First-principles data

[r2SCAN meta-GGA] SiO2 (silicon(IV) oxide) (P6_422), -0.5% uniaxial strain along [11-20]: atomic volume = 13.6 Å^3/atom; vs observed: unstrained SiO2 (P6222): volume = 13.23 Å³/atom (diffraction)
[DFT (PBE)] Ba3HfTi2O9 (Pmm2), +2.4% biaxial strain in the (100) plane: avg. in-plane stress (+ = tension) = 5.032 GPa
[MACE-MPA-0 (machine-learned potential)] collapsed tetragonal LaFe2As2: atomic volume = 17.4 Å^3/atom
[DFT-LDA] NaYAsBr (R3m), at 8 GPa: frequency of the lowest Γ-point optical mode (negative values denote imaginary frequencies) = 115.5 1/cm
[PET-OMAD-S (machine-learned potential)] Bi2O2Se (bismuth oxyselenide) (I4/mmm): K0 = 84 GPa
[PBE+D3(BJ)] MgSnO2 (P4mm), at 4 GPa: electron effective mass m* = 0.44 m₀
[DFT (PBEsol)] AgScV2O6 (P4/mmm): electronic DOS in a window of about ±0.2 eV centered on the Fermi energy = 0.384 states/eV per atom, spin polarization near EF = 51.53 %
[DFT-LDA] Sc3BSn (Pm-3m), -2% uniaxial strain along [111]: frequency of the lowest Γ-point optical mode (negative values denote imaginary frequencies) = 128.2 1/cm
[SCAN] LaBi2FeO6 (R3): net magnetic moment μ = 0.50 μB per atom
[PET-OMat-S (machine-learned potential)] W6C5 (C2/m): frequency of the lowest Γ-point optical mode (negative values denote imaginary frequencies) = 96.21 1/cm
[revTPSS] TaW7 (P2/m): electronic DOS in a window of about ±0.2 eV centered on the Fermi energy = 0.395 states/eV per atom
[r2SCAN meta-GGA] ordered Ge0.25Si0.75O2 (P3): atomic volume = 16.2 Å^3/atom